Computed values

LiGaSe₂ (LGSe) (P4̄m2, tetragonal) was studied in r2SCAN50, where its average volume per atom equals 22.4 Å3/atom. Measurements on LiGaSe2 (Pna21) find a volume of 22.98 Å³/atom (diffraction).

Within DFT (LDA), W₃PN₂ (R32, rhombohedral) is found to have an average volume per atom of 11.5 Å3/atom.

Within PET-OMat-S (machine-learned potential), CsN₃ (cesium azide) (R3̄m, rhombohedral) is found to have an average volume per atom of 28.7 Å3/atom.

AgBiF4 (P4/mmm) was studied in DFT-PBEsol, where its average volume per atom equals 15.0 Å3/atom.

Ba4SeS2Te (Pmmm) (+0.5% uniaxial strain along [001]) was studied in DFT (r2SCAN), where its average volume per atom equals 37.0 Å3/atom.

ZrAg₂In₄ (P4/mmm, tetragonal) was studied in DFT (r2SCAN), where its average volume per atom equals 22.0 Å3/atom.

Within DFT (r2SCAN), Zn₂SnTe₂Se₂ (P2, monoclinic) (P = 4 GPa) is found to have an average volume per atom of 26.6 Å3/atom.

Within DFT-PBEsol, YCu₃AgZn₂ (Fmm2, orthorhombic) is found to have an average volume per atom of 15.0 Å3/atom.

Within optB86b-vdW, half-Heusler YPdSb (F-43m) (-3.6% biaxial strain in the (001) plane) is found to have an average volume per atom of 22.6 Å3/atom.

Within WC, BaPdAgGa (R3m, rhombohedral) is found to have an average volume per atom of 24.5 Å3/atom.

Within SG4, tetragonal scheelite BVO is found to have an average volume per atom of 12.6 Å3/atom. When BiVO4 (Pbcn) is measured, the volume is 13.46 Å³/atom (diffraction).

SrLa₂AlN (P4/mmm, tetragonal) was studied in hybrid DFT (HSE06), where its average volume per atom equals 27.1 Å3/atom.